Experimentally, Dy2CuB8O16 (P21/c) has a volume of 9.87 Å³/atom (diffraction). Within r2SCAN+U, Dy2CuB8O16 (P21/c) is found to have an atomic volume of 9.8 Å³ per atom.
Measurements on Ca5MnPb3 (P63/mcm) find a band gap of 0 eV (metallic, no gap). Ca5MnPb3 (P6_3/mcm) was studied in DFT-r2SCAN, where its computed band gap Eg equals 0.00 eV.
Within DFT-r2SCAN, Sc6GeC2S3 (C2/m) is found to have a ρλ along the worst axis of 75.4 ×10⁻¹⁶ Ω m².
NiPd2Cu2 (C2/m) was studied in DFT-r2SCAN, where its Ni 3d contribution to N(EF) in states per eV per Ni atom equals 1.19, its Pd 4d contribution to N(EF) in states per eV per Pd atom equals 0.40 and its Cu 3d contribution to N(EF) in states per eV per Cu atom equals 0.16.
Sr2Pd5In4 (Fmmm) was studied in DFT-r2SCAN, where its closest Pd–In contact distance equals 2.66 Å and its closest Sr–In contact distance equals 3.42 Å.
La4In3Si (Pmm2) was studied in DFT-r2SCAN, where its number of electrons in occupied 5d states per La atom equals 2.0, its occupied La 5d band centre relative to EF equals -1.40 eV, its number of electrons in occupied 4f states per La atom equals 0.1, its occupied La 4f band centre relative to EF equals -1.03 eV, its number of electrons in occupied 5s states per In atom equals 1.1 and its occupied In 5s band centre relative to EF equals -5.27 eV.
SrRh2GeSi (P4/nmm) was studied in DFT-r2SCAN, where its number of electrons in occupied 4d states per Rh atom equals 8.5, its occupied Rh 4d band centre relative to EF equals -2.97 eV, its number of electrons in occupied 4s states per Ge atom equals 1.5, its occupied Ge 4s band centre relative to EF equals -8.96 eV, its number of electrons in occupied 4p states per Ge atom equals 2.8 and its occupied Ge 4p band centre relative to EF equals -3.44 eV.
Within DFT-r2SCAN, YPd2Zn (P6_3/mmc) is found to have an incompressibility of 112 GPa.